{"formula": "tetragonal Ba2Mg2AsSbF2", "sg": "P4mm", "xc": "PET-MAD-S 1.6 (machine-learned potential)", "elastic stiffness constant C44 [GPa]": 27.70, "polycrystalline Poisson's ratio ν (Hill average)": 0.243, "isotropic aggregate VP [km/s]": 4.159, "aggregate shear-wave velocity VS [km/s]": 2.424, "θD from elastic constants [K]": 275.5}
{"formula": "rhombohedral intermetallic Ta2Mn3Co", "sg": "R-3m", "xc": "OFR2", "D(E) averaged from about 0.2 eV below to about 0.2 eV above EF [states/eV per atom]": 1.054}
{"formula": "orthorhombic InGa6As5Sb2", "sg": "Imm2", "xc": "r2SCAN", "cell volume per atom [Å³/atom]": 25.2}
{"formula": "CsRbAg6Te4", "sg": "C2/m", "case": "-1.6% uniaxial strain along [001]", "xc": "HSE06", "remark": "doubtful: the result may have an error that comes from the set-up or the analysis", "harmonic mean of the directional hole effective masses [m_0]": 0.622}
{"formula": "VIn4", "sg": "Im-3m", "xc": "mBEEF", "ΔEf [eV per atom]": -0.03}
{"formula": "triclinic C18H8B2N4O4", "sg": "P-1", "case": "at 2 gigapascals", "xc": "HSE06+D3(BJ)", "electron effective mass m* [m_0]": 2.16}
{"formula": "monoclinic ZrSnSSe3", "sg": "Cm", "case": "(100) plane strained biaxially by -0.8%", "xc": "r2SCAN+D3(BJ)", "longest Sn–X distance (X = first-shell neighbor) [Å]": 2.768, "strain perpendicular to the (100) plane [%]": 0.645}
{"formula": "tetragonal intermetallic WMo2Pt2", "sg": "I4mm", "xc": "PBEsol", "cell volume per atom [Å³/atom]": 15.3}
{"formula": "rhombohedral lead antimonide PbSb3", "sg": "R-3m", "xc": "SCAN+rVV10", "cell volume per atom [Å³/atom]": 30.0}
{"formula": "monoclinic Y2V2CSi2", "sg": "C2/m", "xc": "PET-OMat-S (machine-learned potential)", "modulus of rigidity (Hill average) [GPa]": 71.18, "polycrystalline Young's modulus (Hill) [GPa]": 178.5, "polycrystalline Poisson's ratio ν (Hill average)": 0.254, "isotropic aggregate VP [km/s]": 6.645, "aggregate shear-wave velocity VS [km/s]": 3.815, "θD from elastic constants [K]": 491.9}
{"formula": "orthorhombic zinc chromium sulfide Zn2CrS4", "sg": "Ama2", "xc": "HSE06", "net magnetization [μ_B/atom]": 0.29}
{"formula": "orthorhombic intermetallic Sr2Pd2Al", "sg": "Fdd2", "case": "(001) plane strained biaxially by -1%", "experimental value": "unstrained Sr2Pd2Al (Fdd2): volume = 24.52 Å³/atom (293 K, diffraction)", "xc": "PBEsol", "cell volume per atom [Å³/atom]": 23.7}
{"formula": "4H-germanium", "case": "[11-20], [1-100] shear strain component = +3%", "xc": "HSE06", "calculated band gap [eV]": 0.39}
{"formula": "monoclinic SbAs3Te6", "sg": "P21/m", "case": "(001) plane strained biaxially by +2.4%", "xc": "vdW-DF-C09", "calculated direct band gap [eV]": 0.458}
{"formula": "AlSCl", "sg": "P21/m", "xc": "rev-vdW-DF2", "calculated direct band gap [eV]": 3.790}
{"formula": "Fe2Pt3Pd7", "sg": "C2/m", "xc": "EAM (force field)", "lowest zone-centre optic mode frequency (negative when imaginary) [1/cm]": 73.76}